DFT results

| formula | space group | case | measured | theory | remark | result |
|---|---|---|---|---|---|---|
| monoclinic La3YPSbBi2 | Pm | - | - | r2SCAN meta-GGA | - | density 6.814 g/cm³; mean distance to the nearest neighbour 3.121 Å; lattice constant a 7.851 Å; lattice constant b 4.506 Å; lattice constant c 7.870 Å; β of the conventional cell 109.6 ° |
| tetragonal TiNbMoAl5 | P4/mmm | - | - | DFT (PBEsol) | - | formation energy -0.27 eV per atom |
| ScHfTi2N4 | P2/m | - | - | r2SCAN meta-GGA | - | lattice constant a 5.346 Å; lattice constant b 3.096 Å; lattice constant c 5.356 Å; density 7.453 g/cm³; mean distance to the nearest neighbour 2.169 Å; β of the conventional cell 109.4 ° |
| tetragonal ScZrCuZn | P4mm | - | - | WC | - | calculated band gap 0.00 eV |
| InAl2N3 | I-4m2 | - | - | r2SCAN meta-GGA | - | lowest optical phonon at the zone centre (negative if imaginary) 161.4 cm⁻¹; mean lattice thermal conductivity at 300 K 97.20 W/(m K); lattice thermal conductivity across the c axis at 300 K 118.1 W/(m K); mean lattice thermal conductivity at 300 K with a single isotope of each element 97.86 W/(m K) |
| cubic PtAlGe | F-43m | - | - | OFR2 | - | formation energy -0.66 eV per atom |
| A15 V3Ge | Pm-3n | -0.5% uniaxial strain along [001] | unstrained V3Ge (Pm-3n): volume = 13.55 Å³/atom (diffraction) | HSE12s | - | volume 13.1 Å³ per atom |
| triclinic SiGe3Te4I4 | P1 | - | - | r2SCAN+D3(BJ) | - | mean distance from Ge to its 4 nearest neighbours 2.542 Å |
| orthorhombic Al3PAs2 | Pmm2 | - | - | DFT (PBEsol) | - | volume 22.0 Å³ per atom |
| ZnSc2GeO6 | P-3m1 | - | - | r2SCAN+D3(BJ) | - | density 4.589 g/cm³; mean distance to the nearest neighbour 1.972 Å; lattice constant a 3.218 Å; lattice constant c 13.07 Å; mean distance from the Sc site to its 4 nearest neighbours 1.937 Å |
| hexagonal nickel germanide (NiGe) | P6_3/mmc | on the lattice of NiSn | - | r2SCAN meta-GGA | - | magnetic moment 0.00 μB per atom |
| TaZn3 | P-6m2 | - | - | MACE-MPA-0 (machine-learned potential) | - | lowest optical phonon at the zone centre (negative if imaginary) 64.39 cm⁻¹ |
| rhombohedral CdHg4Se2Te3 | R3m | - | - | HSE06 hybrid DFT | - | calculated band gap 0.00 eV |
| rhombohedral Ge3Sn6C | R3m | - | - | rVV10 | - | density of states within about 0.2 eV of the Fermi level 0.157 states/eV per atom |
| monoclinic LuNbS4 | C2/c | - | - | optB86b-vdW | doubtful: it includes the strain energy of another functional's geometry | formation energy -1.45 eV per atom |
| trigonal SrZrSO6 | P312 | +1.2% shear strain between [11-20] and [0001] | - | DD-r2SCANH | - | calculated band gap 5.41 eV |
| orthorhombic TaGa2Co | F222 | - | - | LDA (VWN) | - | density of states within about 0.4 eV of the Fermi level 0.715 states/eV per atom |
| monoclinic SrZn2Cl6 | C2/m | - | - | DD-RSH-CAM | - | calculated band gap 8.13 eV |
| RaAu2Br6 | Immm | - | - | HSE06 hybrid DFT | doubtful: it relaxed to a cell whose proportions differ from the given one's by over 8% | formation energy -0.91 eV per atom |
| triclinic NaSr2InI5Br | P1 | - | - | r2SCAN meta-GGA | - | electron effective mass 0.91 electron masses |
| tetragonal BaCa2LaAu | P4/mmm | - | - | DFT (PBEsol) | - | volume 39.7 Å³ per atom |
| rhombohedral ordered Si0.5Sn0.5 | R-3m | - | - | LAK | - | volume 28.3 Å³ per atom |
| trigonal InGaAsBi | P3m1 | on the lattice of InGaPBi | - | r2SCAN meta-GGA | without LO-TO splitting | highest zone-center phonon 250 cm⁻¹ |
| 3R-tungsten disulfide | - | - | WS2 (P63/mmc): thermal conductivity = 53 W/(m K) (bilayer), thermal conductivity = 124 W/(m K) (in the basal plane, 295 K), thermal conductivity = 2.9 W/(m K) (along c, 295 K, frequency-domain thermoreflectance) | PET-OMAD-S+D3(BJ) (machine-learned potential) | - | lowest optical phonon at the zone centre (negative if imaginary) 289.8 cm⁻¹; mean lattice thermal conductivity at 300 K 124.2 W/(m K); lattice thermal conductivity across the c axis at 300 K 183.2 W/(m K); lattice thermal conductivity along the c axis at 300 K 6.329 W/(m K); mean lattice thermal conductivity at 300 K with a single isotope of each element 165.0 W/(m K) |